Calculated properties

Crystal  Space group  Theory  Remark  Result  lab value
ordered MgSn0.5Si0.5N2  I-4, No. 82  SevenNet-0 (machine-learned potential)  -  G_Hill 72.70 GPa; aggregate Young's modulus Y (VRH) 185.8 GPa; C11 200.6 GPa; C12 99.24 GPa; C13 116.3 GPa; C33 188.3 GPa  -
Al2TaNbO8  Immm  MACE-MPA-0 (machine-learned potential)  -  G_Hill 106.2 GPa; aggregate Young's modulus Y (VRH) 270.4 GPa; Poisson's ratio (Voigt–Reuss–Hill average) 0.274; speed of sound (longitudinal, polycrystalline) 7.589 km/s; transverse elastic wave velocity in the polycrystal 4.236 km/s; Debye temperature derived from elastic moduli 638.0 K  -
In4Al2As3Sb3  P3m1, No. 156  PET-OMat-S (machine-learned potential)  -  G_Hill 23.87 GPa; aggregate Young's modulus Y (VRH) 60.95 GPa; C11 81.48 GPa; C12 30.02 GPa; C13 24.14 GPa; C33 89.58 GPa  -
altaite (PbTe)  -  PBEsol  -  G_Hill 27.25 GPa; aggregate Young's modulus Y (VRH) 67.99 GPa; C11 126.0 GPa; C12 4.31 GPa; C44 14.83 GPa  shear modulus 22 GPa (cubic, 293 K, polycrystal average from single-crystal data), Young's modulus 56 GPa (cubic, 293 K, polycrystal average from single-crystal data), C11 105.3 GPa (single crystal, 300 K), C12 7.64 GPa (single crystal, 303.2 K), C44 13 GPa (302 K, ultrasonic pulse-echo)
LaScAl2N4  R-3m, No. 166  PET-OMat-S (machine-learned potential)  -  G_Hill 79.04 GPa; aggregate Young's modulus Y (VRH) 205.7 GPa; C11 280.4 GPa; C12 121.9 GPa; C13 85.93 GPa; C33 417.1 GPa  -
Hf4C3N  Pm-3m, No. 221  PET-MAD-S 1.6 (machine-learned potential)  -  G_Hill 177.1 GPa; aggregate Young's modulus Y (VRH) 419.7 GPa; C11 517.4 GPa; C12 74.45 GPa; C44 152.4 GPa; Poisson's ratio (Voigt–Reuss–Hill average) 0.185  -
Mo3Al  Fm-3m, No. 225  SevenNet-l3i5 (machine-learned potential)  -  G_Hill 34.55 GPa; aggregate Young's modulus Y (VRH) 98.57 GPa; C11 268.2 GPa; C12 201.6 GPa; C44 35.40 GPa; Poisson's ratio (Voigt–Reuss–Hill average) 0.427  -
KLi2BN2  I4/mmm, No. 139  LDA  -  G_Hill 31.91 GPa; aggregate Young's modulus Y (VRH) 82.59 GPa; C11 112.4 GPa; C12 51.74 GPa; C13 41.19 GPa  -
NiGeAs  F-43m  SevenNet-0 (machine-learned potential)  -  G_Hill 16.09 GPa; aggregate Young's modulus Y (VRH) 46.09 GPa; C11 148.5 GPa; C12 97.00 GPa; C44 11.62 GPa; Poisson's ratio (Voigt–Reuss–Hill average) 0.433  -
BaMgTe4  P21/c, No. 14  PBEsol  -  G_Hill 10.78 GPa; aggregate Young's modulus Y (VRH) 28.98 GPa  -
zinc-blende GaP  F-43m  LDA  -  G_Hill 55.55 GPa; aggregate Young's modulus Y (VRH) 138.3 GPa; C11 142.4 GPa; C12 64.56 GPa; C44 70.47 GPa  shear modulus 55.3 GPa (isotropic average of measured elastic constants), Young's modulus 142.9 GPa (zincblende, isotropic polycrystal average), C11 141.2 GPa (cubic ZnS structure), C12 62.53 GPa (zincblende, single crystal, 300 K, n-type, 1-8e16 cm-3), C44 70.5 GPa (cubic, single crystal)
hexagonal-diamond Ge  P63/mmc  PBE  -  G_Hill 43.36 GPa; aggregate Young's modulus Y (VRH) 104.9 GPa; relative energy (diamond lattice taken as zero) 16.42 meV atom⁻¹  Ge (Fd-3m): shear modulus 55.3 GPa, Young's modulus 131.6 GPa (isotropic aggregate from single-crystal elastic data)
Fe2Co2PtNi  P4mm, No. 99  MACE-MPA-0 (machine-learned potential)  -  G_Hill 70.16 GPa; aggregate Young's modulus Y (VRH) 188.3 GPa; C11 232.6 GPa; C12 165.2 GPa; C13 189.9 GPa; C33 249.8 GPa  -
BiScH6  Fm-3m, No. 225  PET-OMAD-S (machine-learned potential)  -  G_Hill 15.64 GPa; aggregate Young's modulus Y (VRH) 41.16 GPa; C11 108.5 GPa; C12 1.50 GPa; C44 4.54 GPa  -
ordered In0.75Ga0.25P  P-43m, No. 215  PBE  -  G_Hill 34.84 GPa; aggregate Young's modulus Y (VRH) 88.27 GPa; C11 94.22 GPa; C12 47.46 GPa; C44 45.53 GPa  -
Li3NbS4  P-43m  PBEsol  -  G_Hill 6.54 GPa; aggregate Young's modulus Y (VRH) 16.49 GPa; C11 31.45 GPa; C12 1.41 GPa; C44 3.46 GPa  -
ordered Ta0.5Nb1.5AsBi  Pmm2, No. 25  PET-OMat-S (machine-learned potential)  -  G_Hill 62.81 GPa; aggregate Young's modulus Y (VRH) 162.9 GPa; Poisson's ratio (Voigt–Reuss–Hill average) 0.297; speed of sound (longitudinal, polycrystalline) 4.587 km/s; transverse elastic wave velocity in the polycrystal 2.466 km/s; Debye temperature derived from elastic moduli 298.8 K  -
Ti4Al2CP  P-3m1, No. 164  MACE-MPA-0 (machine-learned potential)  -  G_Hill 72.30 GPa; aggregate Young's modulus Y (VRH) 183.8 GPa; C11 192.5 GPa; C12 84.46 GPa; C13 101.9 GPa; C33 263.3 GPa  -
In3PAsSb  P3m1  LDA  doubtful  G_Hill 24.05 GPa; aggregate Young's modulus Y (VRH) 63.20 GPa; C11 90.53 GPa; C12 44.58 GPa; C13 33.19 GPa; C33 107.4 GPa  -
rhombohedral Bi2Se3  R-3m  MACE-MPA-0+D3(BJ) (machine-learned potential)  -  G_Hill 16.12 GPa; aggregate Young's modulus Y (VRH) 42.35 GPa; C11 74.14 GPa; C12 30.00 GPa; C13 27.39 GPa; C33 40.52 GPa  Bi2Se3 (R-3m): Young's modulus 70 GPa (360 nm film on c-plane sapphire, nanoindentation)
wurtzite CdTe  P63mc  PET-OMAD-S (machine-learned potential)  -  G_Hill 13.06 GPa; aggregate Young's modulus Y (VRH) 35.38 GPa; C11 57.73 GPa; C12 33.81 GPa; C13 28.13 GPa; C33 69.25 GPa  CdTe (F-43m): shear modulus 14.2 GPa, Young's modulus 36.5 GPa
ordered Ga0.5Al0.5As0.5Sb0.5  Pmm2, No. 25  r2SCAN  -  G_Hill 38.70 GPa; aggregate Young's modulus Y (VRH) 96.49 GPa; Poisson's ratio (Voigt–Reuss–Hill average) 0.247; empirical Vickers hardness estimate 5.844 GPa; speed of sound (longitudinal, polycrystalline) 4.948 km/s  -
Cu3TaAs2I2  Cmm2, No. 35  PET-MAD-S 1.6 (machine-learned potential)  -  G_Hill 18.39 GPa; aggregate Young's modulus Y (VRH) 45.38 GPa; Poisson's ratio (Voigt–Reuss–Hill average) 0.234; speed of sound (longitudinal, polycrystalline) 2.890 km/s; transverse elastic wave velocity in the polycrystal 1.703 km/s; Debye temperature derived from elastic moduli 191.2 K  -
ordered MnSe0.5Te0.5  P-6m2, No. 187  PET-OMat-S (machine-learned potential)  -  G_Hill 20.90 GPa; aggregate Young's modulus Y (VRH) 51.12 GPa; C11 57.70 GPa; C12 15.98 GPa; C13 17.69 GPa; C33 59.03 GPa  -
SnSi11  P3m1, No. 156  PBEsol  -  G_Hill 48.84 GPa; aggregate Young's modulus Y (VRH) 123.1 GPa; C11 153.2 GPa; C12 58.02 GPa; C13 43.21 GPa; C33 176.9 GPa  -
MgSnN2  R3m  MACE-MPA-0 (machine-learned potential)  -  G_Hill 56.63 GPa; aggregate Young's modulus Y (VRH) 148.2 GPa; C11 219.8 GPa; C12 91.66 GPa; C13 70.18 GPa; C33 258.3 GPa  -
ordered W0.5Mo0.5N  Pmm2, No. 25  PET-OMat-S (machine-learned potential)  -  G_Hill 133.2 GPa; aggregate Young's modulus Y (VRH) 355.1 GPa  -
Nb3AlN4  Pm-3m, No. 221  MACE-MPA-0 (machine-learned potential)  -  G_Hill 49.63 GPa; aggregate Young's modulus Y (VRH) 141.5 GPa; C11 547.5 GPa; C12 198.9 GPa; C44 13.52 GPa; Poisson's ratio (Voigt–Reuss–Hill average) 0.425  -
CdHgSnTe4  I-4, No. 82  PET-OMat-S (machine-learned potential)  -  G_Hill 11.39 GPa; aggregate Young's modulus Y (VRH) 28.70 GPa; C11 30.11 GPa; C12 18.32 GPa; C13 13.97 GPa; C33 27.88 GPa  -
AlWN2  P-3m1, No. 164  PET-OMat-S (machine-learned potential)  -  G_Hill 198.6 GPa; aggregate Young's modulus Y (VRH) 490.8 GPa; C11 558.1 GPa; C12 177.7 GPa; C13 150.4 GPa; C33 722.5 GPa  -
Ge2Si  C2/m, No. 12  PET-OMAD-S (machine-learned potential)  -  G_Hill 43.51 GPa; aggregate Young's modulus Y (VRH) 108.4 GPa; Poisson's ratio (Voigt–Reuss–Hill average) 0.245; empirical Vickers hardness estimate 6.570 GPa; speed of sound (longitudinal, polycrystalline) 5.402 km/s; transverse elastic wave velocity in the polycrystal 3.138 km/s  -
WTaGeSi3  Cm, No. 8  PET-MAD-S 1.6 (machine-learned potential)  -  G_Hill 142.3 GPa; aggregate Young's modulus Y (VRH) 333.2 GPa; Poisson's ratio (Voigt–Reuss–Hill average) 0.171; speed of sound (longitudinal, polycrystalline) 5.950 km/s; transverse elastic wave velocity in the polycrystal 3.748 km/s; Debye temperature derived from elastic moduli 506.6 K  -